First-principles data

Within r2SCAN+rVV10, triclinic C14H17ClN2 (No. 2) is found to have a per-atom electron population of the occupied Cl(3p) states of 5.7 and an occupied Cl 3p band center relative to the valence band maximum of -0.89 eV.
Within r²SCAN, orthorhombic Y2RuAuGa4 (No. 38) is found to have a volume per atom of 19 Å^3/atom.
Within r2SCAN + spin-orbit coupling, triclinic C24H30F8N2O6 (No. 2) is found to have a spin splitting ΔE_VB of 0.00 meV, a spin-splitting parameter α of the valence band of 0.00 eV Å, a magnitude of the conduction-band spin splitting of 0.00 meV and a CB spin-splitting coefficient α of 0.00 eV Å.
tetragonal La2Zn (No. 123) was studied in r²SCAN, where its elastic constant C11 equals 65.1 GPa, its elastic constant C12 equals 17.8 GPa, its elastic constant C13 equals 28.3 GPa, its elastic constant C33 equals 48.4 GPa, its elastic constant C44 equals 32.8 GPa and its elastic constant C66 equals 23.3 GPa.
Within r2SCAN + spin-orbit coupling, monoclinic BaSb2S4 (No. 9) is found to have a spin splitting ΔE_VB of 0.00 meV, a spin-splitting parameter α of the valence band of 0.06 eV Å and a magnitude of the conduction-band spin splitting of 61 meV.
Within HSE, orthorhombic LiMnSnS4 (No. 74) is found to have a theoretical energy band gap of 1.0 eV.
Within r²SCAN, monoclinic WMo4Al (No. 12) is found to have a ⟨q_Bader⟩(W) of -0.15 e, a ⟨q_Bader⟩(Mo) of -0.19 e and a ⟨q_Bader⟩(Al) of 0.90 e.
Within r²SCAN, hexagonal Ba3(BO3)As (No. 194) is found to have a magnitude of the As quadrupole coupling constant of 13.6 MHz, a highest-frequency As NQR line of 6.81 MHz, a V_zz(O) of -5.50 ×10²¹ V/m², an EFG asymmetry parameter η at the O site of 0.68, a magnitude of the O quadrupole coupling constant of 3.40 MHz and a highest-frequency O NQR line of 0.949 MHz.
Within r²SCAN, tetragonal Zr5NbZn4 (No. 123) is found to have a σ_abs/V for a small spherical nanoparticle in water at λ = 400–700 nm of 13 μm²/μm³ and a σ_abs/V for a small spherical nanoparticle in water at λ = 700–1350 nm of 5.5 μm²/μm³.
Within r²SCAN, the 119Sn Mössbauer spectrum of tetragonal La8Sn5Sb (No. 82) is found to have an average isomer shift relative to CaSnO3 or SnO2 of 1.91 mm/s.
orthorhombic C10H6O4 (No. 43) was studied in r2SCAN+rVV10, where its volume per atom equals 10 Å^3/atom. In experiments on it, the volume is 10.73 Å³/atom (293 K, diffraction).
Pd5Si (C2/m) was studied in r²SCAN, where its first-neighbor distance r(Pd–Si) equals 2.34 angstrom.
Within GW (G₀W₀@r2SCAN), orthorhombic Ba2Sc2O5 (No. 46) is found to have a theoretical E_g^dir of 4.64 eV, a quasiparticle renormalization factor Z at the VBM of 0.76, a Z factor at the conduction band edge of 0.83, a theoretical E_g^SOC of 4.64 eV and a theoretical lowest direct energy gap with spin–orbit effects of 4.64 eV.
Within r²SCAN, monoclinic Ni6Ge5 (No. 12) is found to have a ħω_p of 3.18 eV, an rms band velocity at the Fermi level of 4.16 ×10⁵ m/s, a bulk resistivity × electron mean free path of 21.4 ×10⁻¹⁶ Ω m², a lowest free-carrier plasma energy of 2.68 eV, a plasma frequency along the direction where it is highest of 3.52 eV and a product of bulk resistivity and mean free path (ρ_0λ) along the optimal axis of 18.6 ×10⁻¹⁶ Ω m².
Within r²SCAN, monoclinic Hf3Zr2Ni2 (No. 12) is found to have a Hf 5d projected DOS at the Fermi level (states/eV per Hf atom) of 0.69, a Zr 4d projected DOS at the Fermi level (states/eV per Zr atom) of 0.99 and a Ni 3d projected DOS at the Fermi level (states/eV per Ni atom) of 0.31.
cubic RhPTe (No. 198) was studied in r²SCAN, where its first-neighbor distance r(Rh–P) equals 2.43 angstrom and its first-neighbor distance r(P–Te) equals 2.51 angstrom.